Computed values

Calculations on Cd4SSe3 (space group Pm, #6) with PBEsol yield an average volume per atom of 27.3 A^3/atom.
With rVV10, we obtain for simple cubic germanium an average volume per atom of 20.2 A^3/atom. Experiment gives Ge (Fd-3m) a volume of 22.63 Å³/atom (diffraction).
Calculations on Ba2MnTeO6 (space group I4/mmm, #139) with PBE+U yield an average volume per atom of 14.3 A^3/atom. Experimentally, Ba2MnTeO6 (Fm-3m) has a volume of 13.91 Å³/atom (diffraction).
Calculations on SrPbTi2O6 (space group P4/mmm, #123) (external pressure of 12 GPa) with PBEsol yield an average volume per atom of 11.3 A^3/atom.
Calculations on Ba4ScNbSe8 (space group C2/m, #12) with PBEsol yield an average volume per atom of 29.7 A^3/atom.
Calculations on Rb2PdF6 (space group Fm-3m, #225) (-2% biaxial strain parallel to (001)) with SevenNet-l3i5 (machine-learned potential) yield an average volume per atom of 18.3 A^3/atom. As measured, unstrained Rb2PdF6 (Fm-3m) has a volume of 17.48 Å³/atom (diffraction).
With LDA, we obtain for PbGePAs (space group R3m, #160) (external pressure of 8 GPa) an average volume per atom of 23.4 A^3/atom.
With r2SCAN, we obtain for Al5P3As2 (space group I-4m2) (-1.5% biaxial strain in the (110) plane) an average volume per atom of 21.1 A^3/atom.
Calculations on CaAu2O4 (space group I41/a, #88) with r2SCAN yield an average volume per atom of 13.1 A^3/atom. As measured, it has a volume of 12.86 Å³/atom (diffraction).
Calculations on 3R-molybdenum disulfide (space group R3m, #160) (external pressure of 6 GPa) with optB88-vdW yield an average volume per atom of 16.7 A^3/atom. In the lab, MoS2 (R3m) at ambient pressure shows a volume of 17.68 Å³/atom (diffraction).
Calculations on KLiBi2O6 (space group R32, #155) (external pressure of 9 GPa) with PBEsol yield an average volume per atom of 12.6 A^3/atom.
Calculations on GeSi2 (space group C2/m, #12) (+2.4% [100] uniaxial strain) with Tersoff (force field) yield an average volume per atom of 21.1 A^3/atom.
With Tersoff (force field), we obtain for Ge4Si (space group Imma, #74) (-2% biaxial strain parallel to (010)) an average volume per atom of 21.4 A^3/atom.
Calculations on TiNiSi4 (space group R-3m, #166) with MACE-MPA-0 (machine-learned potential) yield an average volume per atom of 14.8 A^3/atom.
Calculations on Lu2Sc3N5 (space group Immm, #71) with PBEsol yield an average volume per atom of 11.9 A^3/atom.
With PBE+D3(BJ), we obtain for BiSb3Te6 (space group R3m, #160) an average volume per atom of 31.9 A^3/atom.